crystal	space group	case	theory	remark	result	experiment
KTlO2	R-3m	-	GW (G0W0@r2SCAN)	-	theoretical minimum direct band gap 2.166 eV	-
Sn2Ge3S2Se3	R3m, No. 160	under uniaxial strain of -0.75% in the [0001] direction	MACE-MPA-0 (machine-learned potential)	-	E_strained − E_unstrained 0.045 meV per atom; axial stress under uniaxial loading (tensile positive) -0.061 GPa	-
NaAlZrO4	I-4, No. 82	-	GGA-PBEsol	-	atomic volume 16.3 Å^3/atom	-
SiSb2S4	R-3m, No. 166	-	rev-vdW-DF2	-	formation energy per atom -0.27 eV/atom	-
ZrNbW2Ge2	P4mm, No. 99	with the lattice vectors of ZrNbV2Ge2	GGA-PBEsol	-	c-axis resistivity scaling figure of merit (ρ0λ) 18.99 10⁻¹⁶ Ω m²	-
rock-salt PbSe	-	-0.5% isotropic strain within the (110) plane	rev-vdW-DF2	-	lowest zone-center optical phonon frequency (negative if imaginary) 47.19 cm⁻¹	-
ScGaAl2N4	P3m1	-0.5% uniaxial strain along [0001]	r²SCAN	without LO-TO splitting	ω_max(Γ) 788 cm⁻¹	-
ZrWSn2S8	C2/m	-	GGA-PBEsol	-	bulk modulus 33 GPa	-
Mg4ZnS4Te	Imm2	-	PET-MAD-S 1.6 (machine-learned potential)	-	bulk modulus 55 GPa	-
Ta6C3N	R3, No. 146	-	MACE-MPA-0 (machine-learned potential)	-	formation energy per atom -0.70 eV/atom	-
CaSnSe2	R-3m, No. 166	-	DFT-LDA	-	lowest zone-center optical phonon frequency (negative if imaginary) 78.02 cm⁻¹	-
Ba2InAsO6	Fm-3m, No. 225	-	SevenNet-0 (machine-learned potential)	-	longitudinal sound velocity vl (polycrystalline) 5.822 km s⁻¹; transverse wave speed cT in a polycrystalline solid 3.319 km s⁻¹; ΘD (elastic) 457.8 K	-
FeGa2Se4	P-42m, No. 111	-	MACE-MPA-0 (machine-learned potential)	not the ground state	atomic volume 24.6 Å^3/atom	-
LaCuGa2Al	I-4m2, No. 119	-	r²SCAN	-	atomic volume 19.2 Å^3/atom	-
α-Sb2Te3	-	+1.6% uniaxial deformation along [1-100], cell otherwise fixed	HSE06+D3(BJ)	doubtful: the gap is so narrow that the bands may be crossed or inverted	theoretical minimum direct band gap 0.128 eV	-
Nb2HfC3	Immm, No. 71	-	r²SCAN	-	electronic density of states near the Fermi level (within about 0.2 eV) 0.292 states/eV per atom; polarization-averaged intraband plasma energy 6.108 eV; direction-averaged ρλ 10.32 10⁻¹⁶ Ω m²	-
Ru2Rh3Al5	P4/mmm	-	rSCAN	-	electronic density of states near the Fermi level (within about 0.2 eV) 0.298 states/eV per atom	-
SrSnSb2O8	C2/m, No. 12	-	r2SCAN+D3(BJ)-ATM	doubtful	hole effective mass mh* harmonically averaged over directions 2.682 mₑ	-
ZnSnO3	Amm2, No. 38	with the lattice vectors of ZnGeO3	HSE	-	average nearest-neighbor distance 1.898 Å; ⟨dNN⟩ (Sn site, 4-fold coordination) 1.891 Å	-
Ga2CS	I-42d, No. 122	-	GGA-PBEsol	-	lowest zone-center optical phonon frequency (negative if imaginary) 112.2 cm⁻¹; mean electronic dielectric constant ε∞ 7.992; orientationally averaged refractive index in the long-wavelength limit 2.827; optical anisotropy Δn (ne − no) -0.104	-
RbH	P63/mmc, No. 194	-	r2SCAN+D4	-	atomic volume 25.9 Å^3/atom	RbH (Fm-3m): volume 27.35 Å³/atom (298 K, diffraction)
Sr3CaMg2Se6	C2, No. 5	-	r²SCAN	doubtful	CBM effective mass 0.41 mₑ	-
Cs2LiInCl6	P-3m1, No. 164	under uniaxial strain of +1.5% in the [1-100] direction	HSE	-	theoretical band-gap energy 5.09 eV	-
CoPS	Pmn21, No. 31	under uniaxial strain of -2% in the [100] direction	HSE	-	lowest zone-center optical phonon frequency (negative if imaginary) 206.2 cm⁻¹	-